DFT results

- monoclinic MgBe$_2$S$_4$ (No. 14): r2SCAN meta-GGA net magnetic moment μ 0.00 Bohr magnetons per atom
- orthorhombic EuSi$_2$O$_2$N$_2$ (No. 36): r2SCAN meta-GGA theoretical lowest direct bandgap 0.05 eV
- vacancy-ordered double perovskite Cs2SnBr6 (Fm-3m): an optimally tuned hybrid (PBE-based) tuned percentage of short-range HF exchange 38.3 %, position variance ⟨r²⟩ − ⟨r⟩² of the tuning Wannier function 9.05 Å²
- EuZrP2 (R-3m): r2SCAN meta-GGA formation energy -1.56 eV per atom
- rhombohedral KCu$_3$O$_2$ (No. 166): r2SCAN meta-GGA net magnetic moment μ 0.00 Bohr magnetons per atom
- tetragonal Li$_4$VBr$_6$F (No. 119): r2SCAN+rVV10 net magnetic moment μ 0.00 Bohr magnetons per atom
- monoclinic Ba$_2$SrWO$_6$ (No. 12): r2SCAN meta-GGA K$_0$ 113 GPa
- CoSi(BO3)2 (R-3): r2SCAN+U (remark: the magnetic order is undecided) maximum local magnetic moment 2.66 μ_B, saturation magnetisation μ_0M_s 0.42 T, energetic preference for ferromagnetism over the lowest-lying alternative ordering 0.0 meV per magnetic atom
- tetragonal PbTcO$_4$ (No. 88): r2SCAN meta-GGA formation energy -1.49 eV per atom
- orthorhombic SnClF (No. 62): r2SCAN+rVV10 ρ 4.16 g cm⁻³, decomposition energy (negative if stable) 28 meV/atom, cohesive energy 3.72 eV per atom
- ReFeB (Pnma): DFT (PBE) net magnetic moment μ 0.00 Bohr magnetons per atom
- orthorhombic BeClF (No. 33): AFQMC on cohesion (with the RPA's size correction) AFQMC atomization energy per atom 4.51 eV per atom, fraction of the cohesive energy due to electron correlation 21 %
- rhombohedral KNaY$_2$Se$_4$ (No. 166): HSE06 hybrid DFT theoretical bandgap 2.73 eV
- triclinic ZnFe$_3$O$_6$ (No. 1): r2SCAN+U formation energy -1.54 eV per atom
- sulvanite Cu3NbSe4 (P-43m): HSE06 hybrid DFT theoretical bandgap 2.16 eV; vs experiment: band gap 2.13 eV (optical)
- triclinic GdAgCuI$_5$ (No. 2): r2SCAN meta-GGA (remark: the magnetic order is undecided) net magnetic moment μ 0.88 Bohr magnetons per atom
- cubic HfFeSb (No. 216): DFT (PBE) V/N 19.2 Å³/atom
- monoclinic MgAl$_2$H$_8$ (No. 3): vdW-DF-cx ρ 1.31 g cm⁻³, decomposition energy (negative if stable) 87 meV/atom; vs experiment: MgAl2H8 (P-3m1): density 1.1 g/cm³
- rhombohedral Gd$_2$PtAl$_6$Si$_4$ (No. 166): DFT (PBE) V/N 19.8 Å³/atom; vs experiment: volume 19.64 Å³/atom (293 K, diffraction)
- orthorhombic CsAg$_2$TaS$_4$ (No. 40): r2SCAN+rVV10 ρ 4.85 g cm⁻³, decomposition energy (negative if stable) -1 meV/atom, cohesive energy 4.38 eV per atom
- cubic Cs$_2$TlFeF$_6$ (No. 225): DFT (PBE) maximum local magnetic moment 3.91 μ_B, saturation magnetisation μ_0M_s 0.00 T, energetic preference for ferromagnetism over the lowest-lying alternative ordering -6 meV per magnetic atom
- Li3Mn2ZnP3 (Imm2): r2SCAN+rVV10 net magnetic moment μ 0.00 Bohr magnetons per atom
- orthorhombic TlSr$_2$InCl$_6$ (No. 38): r2SCAN+rVV10 net magnetic moment μ 0.00 Bohr magnetons per atom
- orthorhombic RbAg$_2$Cl$_3$ (No. 36): HSE06 hybrid DFT formation energy -1.10 eV per atom
- PbMg2Cl6 (P-31m): r2SCAN+rVV10 V/N 25.4 Å³/atom
- cubic CsPdBr$_3$ (No. 221): optB86b-vdW formation energy -0.99 eV per atom
- orthorhombic NaLiCu$_2$S$_2$ (No. 26): DD-r2SCANH with spin-orbit coupling theoretical bandgap 2.59 eV
- tetragonal Sr$_2$CuO$_2$F$_2$ (No. 139): r2SCAN meta-GGA K$_0$ 103 GPa
- rhombohedral YTaNb$_3$N$_5$ (No. 166): r2SCAN meta-GGA ρ 9.12 g cm⁻³, decomposition energy (negative if stable) 54 meV/atom, cohesive energy 6.94 eV per atom, DOS at E$_F$ 0.08 per eV per atom
- monoclinic LiSbO$_3$ (No. 12): DFT (PBE) ρ 4.83 g cm⁻³, decomposition energy (negative if stable) -58 meV/atom, cohesive energy 4.39 eV per atom
- monoclinic MnCrSi$_2$N$_4$ (No. 4): r2SCAN+rVV10 net magnetic moment μ 0.00 Bohr magnetons per atom
- orthorhombic K$_2$C$_2$O$_5$ (No. 44): r2SCAN meta-GGA formation energy -1.72 eV per atom